## trigonal NbTaC in P-3m1
SCAN results
volume: 13.9 A^3/atom

## ScBN2 in I41/amd, at 5 GPa
PET-OMAD-S (machine-learned potential) results
volume: 9.4 A^3/atom

## AuSn8Sb in C222
PET-OMAD-S (machine-learned potential) results
volume: 26.6 A^3/atom

## rhombohedral Ni3S2
GGA-PBEsol results
volume: 12.8 A^3/atom
experiment: volume 13.60 Å³/atom (diffraction)

## Ni3Cu3Sn2 in R-3m
GGA-PBE results
volume: 13.8 A^3/atom

## rhombohedral GaIn3P3As in R3m, biaxially strained by +1% in the (0001) plane
GFN1-xTB (tight binding) results
volume: 25.9 A^3/atom

## rhombohedral AlGa2ScO6 in R3, biaxially strained by -1.5% in the (0001) plane
GGA-PBEsol results
volume: 9.7 A^3/atom

## orthorhombic Mo4W in Fmmm, biaxially strained by +2% in the (001) plane
GGA-PBE results
volume: 16.2 A^3/atom

## trigonal AuIn2Sb3 in P-3m1
GGA-PBEsol results
volume: 26.0 A^3/atom

## monoclinic AlScSi2O7 in C2, biaxially strained by +0.75% in the (100) plane
rigid-ion Morse (force field) results
volume: 10.8 A^3/atom

## monoclinic PbHfSr2O6 in C2/m
LDA results
volume: 13.8 A^3/atom

## B2 CdAu in Pm-3m
GGA-PBEsol results
volume: 18.3 A^3/atom
experiment: volume 18.30 Å³/atom (diffraction)

## tetragonal InLiO2 in I41/amd, biaxially strained by +1.2% in the (100) plane
GGA-PBEsol results
volume: 11.1 A^3/atom

## monoclinic Ni3PtGeSi3 in Pm, uniaxial strain ε = +1.5% along [001]
GGA-PBE results
volume: 13.5 A^3/atom

## hexagonal Cu3Co3NbTa in P-6m2, biaxially strained by +2.4% in the (11-20) plane
r²SCAN results
volume: 12.7 A^3/atom

## trigonal AlBaSiH in P3m1
vdW-DF-cx results
volume: 20.7 A^3/atom

## Zn4SeTe3 in P-4m2
r²SCAN results
volume: 27.0 A^3/atom

## monoclinic Ti2SiGe in C2/m
RPBE results
volume: 16.0 A^3/atom

## tetragonal HfSrO3
vdW-DF-C09 results
volume: 13.5 A^3/atom

## kalsilite (KAlSiO4) in P63
PET-OMAD-S (machine-learned potential) results
volume: 14.5 A^3/atom
experiment: volume 14.32 Å³/atom (diffraction)

## tetragonal Sn2CaPbO6 in P4/mmm
PET-MAD-S 1.6 (machine-learned potential) results
volume: 13.2 A^3/atom

## cubic AuRuMoAl in F-43m, P = 2 GPa
PET-OMat-S (machine-learned potential) results
volume: 15.4 A^3/atom

## orthorhombic SnTiCaSrO6 in Pmm2
r²SCAN results
volume: 12.6 A^3/atom

## monoclinic LiInS in C2/m, P = 4 GPa
PET-OMAD-S (machine-learned potential) results
volume: 21.4 A^3/atom